r²SCAN run on TaIrZn₂ (F-43m) finished: lattice parameter a = 6.182 Å, calculated density = 14.17 g cm⁻³, mean NN distance = 2.677 Å, shortest interatomic distance = 2.677 Å
r²SCAN run on SrPdIn₄ (Cmcm) finished: lattice parameter a = 4.601 Å, lattice constant b = 17.17 Å, cell parameter along the c axis = 7.502 Å, calculated density = 7.322 g cm⁻³, mean NN distance = 2.888 Å, mean shortest distance from In to any other atom = 2.836 Å
r²SCAN run on Sc7GaN8 (C2/m), C substituting for N (site 2 of 4), 1 in 24 finished: lattice parameter a = 13.81 Å, lattice constant b = 3.171 Å, cell parameter along the c axis = 10.47 Å, average nearest-neighbor distance at the 6-coordinate dopant site = 2.231 Å, atomic volume change ΔΩ/Ω_0 = 0.555 %
r²SCAN run on Ga₃Al₅As₄Sb₄ (R3m), S substituting for Sb (SSb) (site 4 of 4), 1 of 12 replaced finished: lattice parameter a = 4.181 Å, cell parameter along the c axis = 81.50 Å, average nearest-neighbor distance at the 4-coordinate dopant site = 2.470 Å, atomic volume change ΔΩ/Ω_0 = -1.226 %
HSE06 run on Cu2ZnSiS4 (Pmn21), Br substituting for S (site 1 of 3), 1 in 16 finished: lattice parameter a = 7.354 Å, lattice constant b = 6.607 Å, cell parameter along the c axis = 6.192 Å, average nearest-neighbor distance at the 4-coordinate dopant site = 2.604 Å, atomic volume change ΔΩ/Ω_0 = 2.590 %
r²SCAN run on La₇Rh₃ (P6₃mc) finished: lattice parameter a = 10.09 Å, cell parameter along the c axis = 6.652 Å [experiment: a = 10.203, c = 6.505 Å (polycrystal, 295 K, powder X-ray diffraction)]
r²SCAN run on Mn₂CoAl (F-43m), Au substituting for Al (AuAl), with 12.5% gold (remark: doubtful: the run may have ended in a false, metastable or unconverged electronic or spin state) finished: lattice parameter a = 5.904 Å, average nearest-neighbor distance at the 8-coordinate dopant site = 2.618 Å, atomic volume change ΔΩ/Ω_0 = -0.113 %
r²SCAN run on Nb2TiSe6, P substituting for Se (next to 1 Nb and 2 Ti) in a sheet, 1 in 18 finished: lattice parameter a = 3.516 Å, lattice constant b = 18.39 Å, z_max − z_min of the atomic positions = 3.398 Å, average nearest-neighbor distance at the 3-coordinate dopant site = 2.439 Å, ΔA_atom/A_atom = 0.078 %
r²SCAN run on Mg₆InAl (P4/mmm), Mn substituting for Mg (MnMg) (next to 4 In and 8 Mg), 1 of 24 replaced finished: lattice parameter a = 4.391 Å, cell parameter along the c axis = 8.785 Å, average nearest-neighbor distance at the 12-coordinate dopant site = 3.084 Å, atomic volume change ΔΩ/Ω_0 = -1.361 %
r²SCAN run on Zr2Ta2WC5 (C2/m) finished: lattice parameter a = 5.548 Å, lattice constant b = 3.203 Å, cell parameter along the c axis = 13.19 Å
rVV10 run on titanium(IV) sulfide (TiS₂) (P-3m1) finished: lattice parameter a = 3.440 Å, cell parameter along the c axis = 5.724 Å [experiment: a = 3.4 Å (powder X-ray diffraction)]
r²SCAN run on Si₆Ge₅Sn (Pm) finished: lattice parameter a = 6.898 Å, lattice constant b = 3.981 Å, cell parameter along the c axis = 9.737 Å